Q: What does r²SCAN give for a free-standing 2D crystal of NbWS2Te2 (in-plane strain: -0.5%, biaxial)?
A: The average nearest-neighbor distance ⟨dNN⟩ is 2.526 Å, the out-of-plane distance between the outermost atoms is 3.373 Å, the d_min(Nb–first shell) is 2.437 Å and the largest Nb–ligand distance in the first coordination shell is 2.797 Å.

Task: estimate the GGA-PBE result for argutite (germanium oxide) (-3% isotropic strain within the (001) plane).
Answer: total (electronic + ionic) dielectric constant 13.5
In the lab, unstrained GeO2 (P42/mnm) shows a static permittivity of 14.5 (single crystal, in the basal plane, infrared reflectance).

Task: estimate the r2SCAN+D3(BJ) result for α-Bi2SeO5 (-4.5% equibiaxial strain in (100), other strain components zero) (remark: doubtful).
Answer: hole effective mass (harmonic mean over directions) 2.395 m_0

Q: What does GGA-PBEsol give for cadmium metastannate (CdSnO3) (R32) (-3% isotropic strain within the (0001) plane) (remark: doubtful)?
A: The hole effective mass (harmonic mean over directions) is 1.384 m_0 and the strain energy per atom is 21.57 meV/atom.

Q: What does GGA-PBEsol give for MgZnO2 (R3m) (+1.2% biaxial strain in the (0001) plane)?
A: The electron effective mass is 0.23 m_0.

Q: What does GGA-PBE give for K3Cu3As2 (R-3m) (+3% isotropic strain within the (0001) plane)?
A: The hole effective mass (harmonic mean over directions) is 0.844 m_0, the strain energy per atom is 4.595 meV/atom and the average in-plane normal stress (+ tensile, − compressive) is 0.960 GPa.

Task: estimate the GGA-PBE result for FeNiB2 (I-4m2).
Answer: volume 8.0 Å³/atom

Q: What does GW (G0W0@PBE) give for alpha-calcium difluoride (-0.75% [110] uniaxial strain)?
A: The calculated VBM–CBM gap is 10.54 eV.
In the lab, unstrained CaF2 (Fm-3m) shows a band gap of 12.0 eV (approximate value).

Task: estimate the r²SCAN result for fluorite-type CoSi2 (Fm-3m).
Answer: volume 12.5 Å³/atom
In the lab, it shows a volume of 12.87 Å³/atom (diffraction).

Task: estimate the MACE-MPA-0+D3(BJ) (machine-learned potential) result for CdSnO2 (P4mm).
Answer: volume 16.1 Å³/atom

Q: What does DFT-LDA give for TiV2NbO8 (Pmmm) (-0.8% uniaxial strain along [100])?
A: The density of states within about 0.4 eV of the Fermi energy is 0.513 states/eV per atom, the near-EF spin polarization is 67.63 % and the largest atomic spin magnetic moment is 1.178 Bohr magnetons.

Q: What does MACE-MPA-0 (machine-learned potential) give for rutile tin(IV) oxide?
A: The C44 is 86.04 GPa, the Poisson's ratio (Voigt–Reuss–Hill average) is 0.290, the longitudinal acoustic velocity (polycrystalline average) is 6.559 km s⁻¹, the transverse elastic wave velocity in the polycrystal is 3.564 km s⁻¹ and the Debye characteristic temperature from elastic data is 509.6 K.
Measurements on it find a C44 of 103.1 GPa (cassiterite (rutile structure), 298 K), a Poisson's ratio of 0.294 (rutile, 298 K, Hill average from single-crystal constants, ultrasonic pulse), a longitudinal speed of sound of 7.02 km/s (rutile), a transverse speed of sound of 3.4 km/s (cassiterite, mean value for mineral) and a Debye temperature of 570 K.

Task: estimate the r²SCAN result for Pt2Ni2GeSi3 (Pm) (remark: doubtful: it includes the strain energy of another functional's geometry).
Answer: formation energy -0.52 eV/atom

Task: estimate the GGA-PBEsol result for MoSi (P2_13).
Answer: density of states within about 0.2 eV of the Fermi energy 0.667 states/eV per atom

Q: What does revPBE give for NaCu4Se3 (P4/mmm)?
A: The density of states within about 0.2 eV of the Fermi energy is 0.407 states/eV per atom.

Q: What does GGA-PBEsol give for KLaCd2O4 (P4/mmm) (+0.5% uniaxial strain along [100])?
A: The volume is 16.1 Å³/atom.